Simulation summary

crystal; space group; case; functional; remark; result; observed
orthorhombic InBr; Cmcm; -; GGA-PBEsol; -; "cell length a 4.468 Å; b-axis lattice constant 11.99 Å; c 4.479 Å; mass density 5.389 g cm⁻³; mean NN distance 2.981 Å; shortest Br–X distance (X in the first shell) 2.981 Å"; a = 4.46, b = 12.39, c = 4.73 Å (diffraction, on the paper's own axes), density = 4.96 g/cm³ (orthorhombic)
WMo11; Immm; -; r²SCAN; -; "cell length a 4.465 Å; b-axis lattice constant 6.312 Å; c 13.39 Å; mass density 10.91 g cm⁻³; mean NN distance 2.730 Å"; -
orthorhombic W3TaB4; Amm2; +3% biaxial strain parallel to (100); r²SCAN; -; "cell length a 6.079 Å; b-axis lattice constant 3.291 Å; c 8.783 Å; mass density 14.66 g cm⁻³; mean NN distance 2.095 Å; shortest W–X distance (X in the first shell) 2.342 Å"; -
hexagonal close-packed Ar; -; at a pressure of 2 GPa; HSE06+D3; -; "cell length a 3.521 Å; c 5.752 Å; mass density 2.148 g cm⁻³; mean NN distance 3.521 Å; shortest Ar–X distance (X in the first shell) 3.521 Å; longest Ar bond length in the first coordination shell 3.522 Å"; "Ar (solid, Fm-3m) at ambient pressure: density = 1636 kg/m³ (solid); Ar (β, hP2, P63/mmc) at ambient pressure: a = 3.76, c = 6.141 Å (below 83.8 K)"
tetragonal In4PAsSb2; P-4m2; -; r²SCAN; -; "cell length a 4.440 Å; c 12.59 Å; mass density 5.410 g cm⁻³; mean NN distance 2.686 Å"; -
tetragonal MgCdZn2S4; I-42m; -; HSE06; -; "cell length a 5.575 Å; c 11.28 Å; mass density 3.748 g cm⁻³; mean NN distance 2.396 Å; shortest S–X distance (X in the first shell) 2.367 Å; longest S bond length in the first coordination shell 2.532 Å"; -
thortveitite-type In2Si2O7; -; -1.6% [001] uniaxial strain; HSE06; -; "cell length a 6.664 Å; b-axis lattice constant 8.710 Å; c 4.642 Å; mass density 5.028 g cm⁻³; mean NN distance 1.713 Å; shortest Si–X distance (X in the first shell) 1.608 Å"; "In2Si2O7 (C2/m): a = 6.626, b = 8.604, c = 4.707 Å (single crystal, 300 K, single-crystal X-ray diffraction, on the paper's own axes); unstrained In2Si2O7 (C2/m): density = 5112 kg/m³"
monoclinic La2FeAlO6; C2/m; +2% biaxial strain parallel to (001); r²SCAN; -; "cell length a 9.639 Å; b-axis lattice constant 5.556 Å; c 5.486 Å; mass density 6.404 g cm⁻³; mean NN distance 2.026 Å; shortest La–X distance (X in the first shell) 2.397 Å"; -
orthorhombic MoPd2; Immm; -; r²SCAN; -; "cell length a 2.740 Å; b-axis lattice constant 3.949 Å; c 8.208 Å; mass density 11.55 g cm⁻³; mean NN distance 2.725 Å"; -
trigonal Rb3ErV2O8; P-3m1; -; GGA-PBEsol; not the ground state; "cell length a 5.951 Å; c 7.793 Å; mass density 4.540 g cm⁻³; mean NN distance 1.986 Å; shortest Er–X distance (X in the first shell) 2.231 Å; longest Er bond length in the first coordination shell 2.231 Å"; -
VSCl; C2/m; -; r²SCAN+D3(BJ); -; "cell length a 11.87 Å; b-axis lattice constant 3.242 Å; c 5.713 Å; mass density 3.603 g cm⁻³; mean NN distance 2.335 Å; interaxial angle β in the conventional cell 96.57 deg"; -
cubic HfFe4Pt; F-43m; moments aligned in the same direction; GGA-PBEsol; -; "cell length a 6.747 Å; mass density 12.91 g cm⁻³; mean NN distance 2.517 Å"; -